Computed values

## LuMg2Rh5Bi2 in R-3m
r²SCAN results
maximum on-site magnetic moment: 0.37 μB
magnetic polarization J: 0.11 T
absolute spin polarisation at the Fermi level: 30 %
magnetic energy difference ΔE = E_other − EFM (lowest-energy other order): -0.1 meV per magnetic atom

## ScCrC2 in P6_3/mmc
r²SCAN results
maximum on-site magnetic moment: 1.20 μB
magnetic polarization J: 0.00 T
absolute spin polarisation at the Fermi level: 0.0 %
magnetic energy difference ΔE = E_other − EFM (lowest-energy other order): -70 meV per magnetic atom

## KV4O8 in I4/m
r²SCAN results
maximum on-site magnetic moment: 0.99 μB
magnetic polarization J: 0.41 T
absolute spin polarisation at the Fermi level: 100 %
magnetic energy difference ΔE = E_other − EFM (lowest-energy other order): 16 meV per magnetic atom

## Fe3TiO6 in P1
r2SCAN+U results
maximum on-site magnetic moment: 3.94 μB
magnetic polarization J: 0.68 T
magnetic energy difference ΔE = E_other − EFM (lowest-energy other order): -78.1 meV per magnetic atom

## ZrMn4P2 in P4/nmm
r²SCAN results
maximum on-site magnetic moment: 3.62 μB
magnetic polarization J: 0.00 T
absolute spin polarisation at the Fermi level: 0.0 %

## FeTa2MoO8 in Imm2
r2SCAN+U results
maximum on-site magnetic moment: 3.40 μB
magnetic polarization J: 0.00 T
magnetic energy difference ΔE = E_other − EFM (lowest-energy other order): -19 meV per magnetic atom

## BiFeO3 in Pnma
r2SCAN+U results
maximum on-site magnetic moment: 3.82 μB
magnetic polarization J: 0.00 T
magnetic energy difference ΔE = E_other − EFM (lowest-energy other order): -131.5 meV per magnetic atom
measured: BiFeO3 (R3c): saturation magnetisation = 0.0146 T (nanostructure, 300 K, weak ferromagnetism, nanocrystalline film, from hysteresis loop); BiFeO3 (rhombohedrally distorted perovskite, R3c): ordered moment = 4.11 μB (single crystal, for Fe)

## Li2GaMoO4 in P2/c
r2SCAN+U results
maximum on-site magnetic moment: 1.58 μB
magnetic polarization J: 0.00 T
magnetic energy difference ΔE = E_other − EFM (lowest-energy other order): -486 meV per magnetic atom